First-principles data

GGA-PBE predicts that TiWRuCu (P4mm) has a cell volume per atom of 14.6 Å3/atom.
HSE06@PBE gives ordered GaP0.875As0.125 (R3) (-2% biaxial strain in the (0001) plane) a computed E_g (direct) of 0.784 eV.
DFT-LDA gives Re3WO12 (Pmm2) (remark: doubtful) a N(E) within ~0.4 eV of E_F of 0.358 states/eV per atom.
HSE06@PBE predicts that PbZrBa2O6 (I4/m) has a computed E_g (direct) of 3.916 eV.
GGA-PBE gives ordered PbSe0.2Te0.8 (C2/m) a computed E_g (direct) of 0.745 eV.
HSE06@PBE predicts that Al2Hg3S6 (R3) has a computed band gap of 2.04 eV.
DFT-LDA gives ordered Ge0.5Si0.5O2 (I-4) a computed band gap of 4.31 eV.
DFT-LDA gives corundum-type indium sesquioxide (remark: without LO-TO splitting) a highest-frequency Γ mode without LO–TO splitting of 608 1/cm. In experiments on it, the highest zone-centre phonon is 590.3 cm⁻¹ (powder, room-temperature Raman scattering).
revPBE predicts that AuLiNa6S4 (C2/m) (remark: doubtful: it includes the strain energy of another functional's geometry) has a ΔH_f of -0.97 eV atom⁻¹.
DFT-LDA predicts that CuAu-ordered Ga0.5Al0.5As (P-4m2) (remark: without LO-TO splitting) has a highest-frequency Γ mode without LO–TO splitting of 373 1/cm.
GGA-PBEsol predicts that Tl2CuAgS4 (I-4) has a cell volume per atom of 23.3 Å3/atom.
PBE0@PBE predicts that magnesium metastannate (MgSnO3) (R3c) (-1% uniaxial strain along [0001]) has a computed band gap of 4.75 eV. In experiments on MgSnO3 (phase not stated), the optical gap is 3.38 eV (film, direct allowed, spray-deposited from 1:1 Mg:Sn solution, annealed at 500 C, Tauc plot).
r²SCAN gives ordered Mg0.5Zn0.5O (Pmc21) (+3% uniaxial strain along [100]) a lowest zone-center optical phonon frequency (negative if imaginary) of 105.3 1/cm, an ε_∞ (isotropic average) of 3.409 and a n_avg (long-wavelength limit, mean over directions) of 1.846.
r²SCAN gives Mg2Zn3S4Se (R3m) (remark: without LO-TO splitting) a highest-frequency Γ mode without LO–TO splitting of 408 1/cm.
PET-OMAD-S (machine-learned potential) gives ordered InP0.5As0.5 (P-4m2) an incompressibility of 59 GPa.
SevenNet-0+D3(BJ) (machine-learned potential) gives GaIn3Se3S (P3m1) a lowest zone-center optical phonon frequency (negative if imaginary) of 19.01 1/cm.
HSE06@PBE gives InLuO3 (C2/m) a computed E_g (direct) of 4.282 eV.
HSE predicts that LuScSi2O7 (C2/m) (C2 order with 67% unlike pairs) (remark: doubtful: a label or description may not fit the structure that was computed) has a computed band gap of 6.61 eV.
r²SCAN predicts that aluminium antimonide (AlSb) (F-43m) (-1.6% uniaxial strain along [110]) has a lowest zone-center optical phonon frequency (negative if imaginary) of 314.6 1/cm and an ε_∞ (isotropic average) of 10.17. Measurements on unstrained AlSb (zincblende, F-43m) find an electronic permittivity of 10.24 (from refractive index).
GGA-PBE predicts that CdHgS2 (P3m1) (-2% uniaxial strain along [0001]) (remark: without LO-TO splitting) has a highest-frequency Γ mode without LO–TO splitting of 286 1/cm.
GW (G₀W₀@PBE) predicts that Ga2NP (P-4m2) has a computed E_g (direct) of 1.076 eV.
r²SCAN predicts that titania (TiO2) (P42/nmc) (at 6 GPa) has a cell volume per atom of 9.5 Å3/atom. Measurements on TiO2 (P42/mnm) at ambient pressure find a volume of 10.39 Å³/atom (diffraction).
PBE+U gives MnK2Se2O7 (P-421m) an a-axis length of 8.979 angstrom and a length of lattice vector c of 5.587 angstrom.
GGA-PBE predicts that FeTa2B2 (P4/mbm) has a magnetization M of 0.34 μB per atom.
GGA-PBEsol gives CoIrRu (Imm2) (-2.4% uniaxial strain along [001]) a N(E) within ~0.2 eV of E_F of 1.132 states/eV per atom, an avg. Fermi velocity v_F of 3.850 10⁵ m/s, a spin polarization around the Fermi energy of -18.57 % and a largest atomic spin magnetic moment of 0.890 μB.
PET-MAD-S 1.6+D3(BJ) (machine-learned potential) gives InGa3S4 (P3m1) a ΔH_f of -0.80 eV atom⁻¹.
AM05+U predicts that Ti2EuCaO6 (I-42m) has a largest atomic spin magnetic moment of 6.695 μB.
PET-OMAD-S (machine-learned potential) predicts that MgZnSi2O6 (R3) (-3.6% uniaxial strain along [11-20], other dimensions held) has a strain energy of 16.15 meV atom⁻¹ and an axial stress under uniaxial loading (tensile positive) of -16.48 GPa.
DFT-LDA predicts that hexagonal cadmium(II) telluride (started as Cmc21) has a C33 of 78.54 GPa, a C44 of 12.25 GPa, a ΔE relative to the WZ phase of 0.00 meV atom⁻¹, a VRH Poisson's ratio of 0.355, a longitudinal sound speed in the polycrystalline material of 3.308 km s⁻¹ and a transverse elastic wave velocity in the polycrystal of 1.568 km s⁻¹. Measurements on CdTe (zincblende, F-43m) find a Poisson's ratio of 0.41, a longitudinal speed of sound of 3.35 km/s and a transverse speed of sound of 1.7 km/s (300 K).
GGA-PBEsol gives TiWCN (P-3m1) (+1.5% biaxial strain in the (0001) plane, other dimensions held) an average nearest-neighbor distance ⟨d_NN⟩ of 2.171 angstrom, a smallest first-neighbour distance of tungsten of 2.169 angstrom and a maximum first-shell W–neighbour separation r_max of 2.238 angstrom.
GGA-PBE predicts that ordered CuCl0.5I0.5 (R-3m) has a ρ of 5.861 g/cm3, an average nearest-neighbor distance ⟨d_NN⟩ of 2.716 angstrom, an a-axis length of 3.918 angstrom, a length of lattice vector c of 18.51 angstrom and a mean distance between the copper site and the 6 closest atoms of 2.739 angstrom.
GGA-PBEsol gives NiAs-type ScTe (P63/mmc) (started as NiAs type) an a-axis length of 4.024 angstrom, a length of lattice vector c of 6.966 angstrom, a ρ of 5.867 g/cm3, an average nearest-neighbor distance ⟨d_NN⟩ of 2.903 angstrom and a minimum pair distance r_min around Sc sites of 2.903 angstrom. In experiments on it, a = 4.12, c = 6.748 Å (NiAs type, 298 K) and the density is 5.65 g/cm³ (hexagonal, 298 K).